DFT results

At the PET-OMat-S+D3(BJ) (machine-learned potential) level, Mg<sub>3</sub>H<sub>4</sub>Se<sub>5</sub> in P-3m1, trigonal (at 2 GPa) shows a mean atomic volume of 16.9 A^3/atom. At the DFT (r2SCAN) level, Zr<sub>2</sub>CSi in Pmmn, orthorhombic shows a mean atomic volume of 16.3 A^3/atom. At the DFT (r2SCAN) level, LiMgPtSn in F-43m shows a mean atomic volume of 16.8 A^3/atom. Experimentally, LiMgPtSn (F-43m) has a volume of 16.36 Å³/atom (diffraction). According to DFT (PBEsol), rock salt SnTe in Fm-3m, cubic has a mean atomic volume of 31.1 A^3/atom. When it is measured, the volume is 31.45 Å³/atom (diffraction).